Calculated properties

Formula  Space group  Case  Method  Remark  Result  measured
Ga$_{2}$Al$_{2}$P$_{3}$N  P3m1, no. 156  -  HSE  doubtful: the gap is so narrow that the bands may be inverted  hole mass (harmonic mean over directions) 0.297 m_e  -
Mg$_{3}$HfZr$_{2}$N$_{6}$  C2/m, no. 12  -  MACE-MPA-0 (machine-learned potential)  -  volume 11.5 Å³/atom  -
SnGe$_{8}$Si$_{3}$  P3m1, no. 156  -  optB88-vdW  -  formation energy 0.08 eV/atom  -
MgScCuPt  P4mm, no. 99  -  rSCAN  -  volume 16.6 Å³/atom  -
BaAuP  P6$_{3}$/mmc, no. 194  -  DFT-LDA  -  density of states within about 0.2 eV of the Fermi level 0.172 states/eV per atom  -
Y$_{3}$Pd$_{2}$Zn  P4/mmm, no. 123  -  GGA-PBEsol  -  lowest optical phonon at the zone centre (negative if imaginary) 63.05 cm⁻¹; resistivity from phonons at 300 K (in the basal plane) 21.64 μΩ cm; resistivity from phonons at 300 K (along c) 50.75 μΩ cm; electron-phonon coupling constant λ 0.439; electrons' mean free path at 300 K 5.268 nm  -
CdY$_{2}$ScN  P4/mmm, no. 123  with the lattice vectors of MgY$_{2}$ScN  r²SCAN  -  mean distance to the nearest neighbour 2.533 Å; mean distance from the Cd site to its 12 nearest neighbours 3.376 Å  -
NaYAs$_{2}$O$_{7}$  C2, no. 5  uniaxially strained by +2% along [100]  GGA-PBEsol  -  energy relative to the unstrained cell 1.427 meV/atom; uniaxial stress, positive in tension 1.585 GPa  -
Pd$_{6}$CuAu$_{2}$Zn$_{3}$  Cmmm, no. 65  -  vdW-DF2  -  density of states within about 0.4 eV of the Fermi level 0.287 states/eV per atom  -
NiGaAl  F-43m, no. 216  with the lattice vectors of CuGaAl  r²SCAN  -  mean distance to the nearest neighbour 2.476 Å; mean distance from the Ni site to its 8 nearest neighbours 2.476 Å  -
zinc-blende GaSb  F-43m  -  PET-OMAD-S (machine-learned potential)  -  shear modulus (Hill average) 26.31 GPa; Young's modulus (Hill average) 66.76 GPa; elastic constant C11 71.03 GPa; elastic constant C12 36.57 GPa; elastic constant C44 34.95 GPa; Poisson's ratio (Hill average) 0.269  shear modulus = 34.2 GPa (isotropic average of measured elastic constants), Young's modulus = 76 GPa (cubic, 298 K), C11 = 88.5 GPa (cubic, 298 K), C12 = 40.3 GPa (cubic), C44 = 43.16 GPa (298 K, ultrasonic wave velocities), Poisson's ratio = 0.3 (sphalerite)
fluorite-type lanthanum dihydride  Fm-3m, no. 225  -  LAK  -  density of states within about 0.4 eV of the Fermi level 0.297 states/eV per atom  -
NiPt  R-3m, no. 166  (10-10) in-plane biaxial strain of +1.5%  GGA-PBEsol  without LO-TO splitting  highest zone-center phonon 243 cm-1  -
epsilon-tantalum nitride  P-62m, no. 189  (0001) in-plane biaxial strain of -0.8%  HSE  -  volume 11.1 Å³/atom  unstrained TaN (P-62m): volume = 11.34 Å³/atom (diffraction)
chalcopyrite silver thiogallate  I-42d, no. 122  -  HSE  without LO-TO splitting  highest zone-center phonon 361 cm-1  highest zone-centre phonon = 368 cm⁻¹ (a transverse E mode)
NbWSSe3  P3m1  -  HSEsol  -  calculated band gap 0.00 eV  -